DFT results

We ran r²SCAN+U ΔSCF, scaled to measurement on LiSrBr2Cl [No. 62] and found that its estimated energy of Eu²⁺'s lowest 4f-5d absorption is 3.14 eV.
When the (101) LaScAu surface [No. 62] is calculated with r2SCAN meta-GGA, the surface energy is 0.96 J/m².
We ran r2SCAN meta-GGA on the (111) AcRu2B2 surface [No. 70] and found that its work function is 2.64 eV.
We ran r2SCAN meta-GGA on Ba2NiSi [Cmcm] and found that its largest atomic moment is 0.24 μB, its magnetisation is 0.00 T, its size of the spin polarisation at Fermi level is 0.0 % and its lead of parallel spins over the best other order is -1 meV per magnetic atom.
We ran VASP (PBEsol with hybrid band edges) on SnS with a SnSe content of 50% and sodium doping of 10^18.6 cm⁻³, for a growth temperature of 300 °C and an anion share of 1 (remark: an upper limit) and found that its log10 of the compensating charge per cm³ is 12.
We ran HSE06+D3 on NbBrCl [No. 2] and found that its theoretical least direct gap is 1.04 eV, its density is 5.49 g/cm³ and its energy above competing phases is 80 meV/atom.
We ran GGA-PBE on the (001) surface of ThCr2Si2-type SrCo2Si2 [I4/mmm] (another cut, no spin) and found that its surface energy is 1.10 J/m².
When the (211) Cr3Si-type Mo3Si surface is calculated with r2SCAN meta-GGA, the work function is 4.24 eV.
We ran GGA-PBE on the (211) surface of ThTe [Pm-3m] and found that its surface energy is 0.96 J/m².
When Na2Al2O(BO3)2 [No. 163] (element: Na) is calculated with r2SCAN meta-GGA, the binding energy of the loosest Na atom is 4.76 eV, the voltage for the loosest Na atom is 4.76 V, the volume that the loosest Na atom takes up is -1.8 Å³, the change of the cell's net moment with one Na atom removed is 1 μB and the voltage at which the first Na leaves is 4.76 V.
We ran r²SCAN+rVV10 on ThSnS4 [I41/a] and found that its formation energy is -1.34 eV per atom.
In experiments on Th3Si5 (hexagonal, P6/mmm), the density is 7.91 g/cm³ (theoretical (X-ray) density). We ran r²SCAN+rVV10 on Th3Si5 [No. 189] and found that its density is 8.01 g/cm³, its cohesive energy is 6.05 eV/atom and its states at Fermi level is 0.564 per eV per atom.
We ran r2SCAN meta-GGA on MgAl6SiC4O4 [P3m1] and found that its volume is 11.1 Å³ per atom.
Experimentally, TiS2 (P-3m1) has a volume of 18.96 Å³/atom (diffraction). When 1T-TiS2 is calculated with r²SCAN+D4, the volume is 19.5 Å³ per atom.
We ran our DFT code (r²SCAN) on ZnTe with a CdTe content of 1% and arsenic doping of 10^17.4 cm⁻³, for a growth temperature of 950 °C and an anion share of 0.5 (remark: an upper limit) and found that its log10 of the compensating charge per cm³ is 12.
We ran GGA-PBEsol on AcBeSi [I41md] and found that its volume is 21.5 Å³ per atom.
We ran r2SCAN meta-GGA on LiSmS2 [No. 166] and found that its density is 4.28 g/cm³ and its energy above competing phases is -11 meV/atom.
When BaAl2Ge2 [No. 139] is calculated with GGA-PBE, the density is 4.70 g/cm³, the energy above competing phases is 7 meV/atom, the cohesive energy is 3.65 eV/atom and the states at Fermi level is 0.20 per eV per atom.
When CuHgCl3 [No. 20] is calculated with r²SCAN+rVV10, the net magnetic moment is 0.00 μB per atom.
When LaAu3O6 [No. 12] is calculated with r²SCAN+rVV10, the net magnetic moment is 0.00 μB per atom.
When Ac2PoO2 [I4/mmm] is calculated with r²SCAN+rVV10, the density is 9.21 g/cm³, the energy above competing phases is -252 meV/atom and the cohesive energy is 6.39 eV/atom.
We ran r2SCAN meta-GGA on Li5Cr3O7 [No. 11] and found that its largest atomic moment is 2.39 μB, its magnetisation is 0.00 T and its lead of parallel spins over the best other order is -49 meV per magnetic atom.
When the W Σ5(210) GB with both C and H is calculated with our DFT code (PBE), the boundary energy is -0.330 J/m², the embrittling potency is 0.286 eV per solute and the boundary expansion is 0.551 Å.
We ran r2SCAN meta-GGA on Na2BaV4N8 [No. 99] and found that its theoretical band gap is 0.10 eV.